Calculated properties

With rVV10, we obtain for C26H28N4O2 (P2_1/c, No. 14) an atomic volume of 8.9 Å³/atom. Experimentally, it has a volume of 9.32 Å³/atom (243 K, diffraction). With DFT (r2SCAN), we obtain for GaAuSc (C2/m, No. 12) an atomic volume of 18.4 Å³/atom. With OFR2, we obtain for Cr3NbCN3 (P3m1, No. 156) an atomic volume of 8.8 Å³/atom. Calculations on Bi2ScKO6 (R3, No. 146) (R3 configuration, 50% heteroatomic pairs) with hybrid DFT (HSE06) yield an atomic volume of 14.7 Å³/atom. With DFT (r2SCAN), we obtain for L12 Pd3V an atomic volume of 14.6 Å³/atom. In experiments on Pd3V (I4/mmm), the volume is 14.34 Å³/atom (diffraction). Calculations on GaCuPdPt (P4mm, No. 99) with PET-OMAD-S (machine-learned potential) yield an atomic volume of 13.7 Å³/atom. Calculations on Y3Ni4Pb4 (Immm) with hybrid DFT (HSE06) yield an atomic volume of 20.6 Å³/atom. With hybrid DFT (HSE06), we obtain for HgCd3S3Se (Amm2, No. 38) an atomic volume of 26.5 Å³/atom. With MEAM (force field), we obtain for Ni2Pt5 (I4/mmm, No. 139) (+1% axial strain in the [110] direction) an atomic volume of 13.9 Å³/atom. With r²SCAN+D3(BJ), we obtain for Ga2S3 (R-3m, No. 166) (pressurized to 6 GPa) an atomic volume of 17.0 Å³/atom. As measured, Ga2S3 (Cc) at ambient pressure has a volume of 21.34 Å³/atom (294 K, diffraction). With hybrid DFT (HSE06), we obtain for Pd5MnCd4 (P4/mmm, No. 123) (collinear AFM, moments changing sign from one (110) plane to the next) an atomic volume of 16.8 Å³/atom. Calculations on Zn3RuY3Ge2 (P-62m, No. 189) with PET-MAD-S 1.6 (machine-learned potential) yield an atomic volume of 19.4 Å³/atom. With hybrid DFT (HSE06), we obtain for Pb4MgS5 (R-3m, No. 166) (-1% axial strain in the [11-20] direction) an atomic volume of 24.6 Å³/atom. Calculations on Pt2Y2O5 (P4_2/m, No. 84) with DFT-PBEsol yield an atomic volume of 12.4 Å³/atom. Calculations on NaNbO3 (Pm-3m) (at 4 GPa) with PET-OMat-S+D3(BJ) (machine-learned potential) yield an atomic volume of 12.4 Å³/atom. Measurements on NaNbO3 (Pm-3m) at ambient pressure find a volume of 12.24 Å³/atom (diffraction). With DFT-PBEsol, we obtain for Ga4BN2P3 (R3m, No. 160) an atomic volume of 15.3 Å³/atom. With BEEF-vdW, we obtain for CSe2 (Pnma, No. 62) an atomic volume of 37.5 Å³/atom. With r²SCAN+D3(BJ), we obtain for GaAuSTe (P3m1, No. 156) an atomic volume of 25.5 Å³/atom. Calculations on In6S4Se2Te3 (Cm) with rev-vdW-DF2 yield an atomic volume of 27.3 Å³/atom. Calculations on hcp Pd with EAM (force field) yield an atomic volume of 14.7 Å³/atom. When Pd (Fm-3m) is measured, the volume is 14.75 Å³/atom (diffraction). With DFT-PBEsol, we obtain for SnNd2LaO (P4/mmm, No. 123) an atomic volume of 23.6 Å³/atom. Calculations on CuPd2Mo (Fmmm, No. 69) with DFT-PBEsol (remark: doubtful: it relaxed to a cell whose proportions differ from the given one's by over 8%) yield an atomic volume of 13.9 Å³/atom. With PET-MAD-S 1.6 (machine-learned potential), we obtain for InLaPd2 (R-3m) an atomic volume of 22.2 Å³/atom. As measured, InLaPd2 (P63/mmc) has a volume of 21.84 Å³/atom (293 K, diffraction). With DFT-PBEsol, we obtain for Al5Ni4Ti (P4/mmm, No. 123) (-1% isotropic strain within the (001) plane) an atomic volume of 12.4 Å³/atom.